{"formula": "VSn2S3Se3", "sg": "P3m1, no. 156", "case": "-3% (0001) biaxial strain", "xc": "LDA", "net magnetic moment μ [μB/atom]": 0.1}
{"formula": "AlBiFe2O6 (aluminum bismuth iron oxide)", "sg": "R3, no. 146", "case": "uniaxial strain ∥ [0001]: -1.5%", "xc": "PBEsol", "net magnetic moment μ [μB/atom]": 0.0}
{"formula": "Bi2FeAlO6 (bismuth iron aluminum oxide)", "sg": "R-3, no. 148", "case": "-2% (0001) biaxial strain", "xc": "LDA+U", "net magnetic moment μ [μB/atom]": 0.5}
{"formula": "CdMnO2", "sg": "R-3m", "case": "-1.2% biaxial strain in the (0001) plane", "xc": "r2SCAN", "net magnetic moment μ [μB/atom]": 1.2}
{"formula": "AgCrO2 (silver chromium oxide)", "sg": "C2/m, no. 12", "case": "-0.75% (010) biaxial strain", "xc": "PBEsol", "net magnetic moment μ [μB/atom]": 0.0}
{"formula": "CrPtSe4", "sg": "P-3m1", "xc": "LDA", "net magnetic moment μ [μB/atom]": 0.4}
{"formula": "MnCd3", "sg": "P4/mmm", "xc": "PBEsol", "net magnetic moment μ [μB/atom]": 0.0}
{"formula": "Mn-Fe-Pt compound Mn3FePt12", "sg": "P4/mmm, no. 123", "xc": "LDA", "net magnetic moment μ [μB/atom]": 1.0}
{"formula": "Co2AgPd", "sg": "P-6m2", "xc": "PBE", "net magnetic moment μ [μB/atom]": 1.0}
{"formula": "RhCo3", "sg": "Pm-3m", "xc": "PBE", "net magnetic moment μ [μB/atom]": 1.5}
{"formula": "post-perovskite CaIrO3", "xc": "r2SCAN", "remark": "doubtful", "net magnetic moment μ [μB/atom]": 0.2, "expt.": "saturation moment per atom = 0.008 μB (polycrystal, 5 K, SQUID magnetometry)"}
{"formula": "Mn-Fe-Pt-Co compound MnFePtCo5", "sg": "Pmmm, no. 47", "case": "-3.6% uniaxial deformation along [001], cell otherwise fixed", "xc": "BLYP", "net magnetic moment μ [μB/atom]": 1.3}